DFT results

- TaV2WSi4 [Pmmm], at 4 GPa: PET-OMat-S (machine-learned potential) atomic volume 14 A^3/atom
- hexagonal FeTe [P63/mmc], uniaxial [0001] strain of -0.5%: LDA (remark: doubtful) atomic volume 18 A^3/atom; vs experiment: unstrained FeTe (P63/mmc): volume = 17.67 Å³/atom (diffraction)
- L12 ScPd3 [Pm-3m]: LDA atomic volume 15 A^3/atom; vs experiment: volume = 15.79 Å³/atom (diffraction)
- Zr3TiO8 [Amm2]: r2SCAN atomic volume 11 A^3/atom
- TiMoC [P31m]: PBEsol atomic volume 12 A^3/atom
- ordered W0.5Mo0.5O3 [Imma], (100) in-plane biaxial strain of +1%: LDA atomic volume 14 A^3/atom
- As1 B6 N3 P2 [Cm], (001) in-plane biaxial strain of +1%: PBEsol atomic volume 9 A^3/atom
- Ge6 Pb1 Si4 Sn1 [Pm], (010) in-plane biaxial strain of -3%: r2SCAN atomic volume 23 A^3/atom
- TiSiO4 [P-3m1], at 6 GPa: r2SCAN atomic volume 19 A^3/atom
- Au1 Ga1 S2 [P3m1]: r2SCAN+D3(BJ) atomic volume 22 A^3/atom
- ordered CdS0.5Te0.5 [R3m], uniaxial [1-100] strain of +2%: PET-MAD-S 1.6+D3(BJ) (machine-learned potential) atomic volume 30 A^3/atom
- C15 TiCo2 [Fd-3m]: PBE atomic volume 12 A^3/atom; vs experiment: volume = 12.55 Å³/atom (diffraction)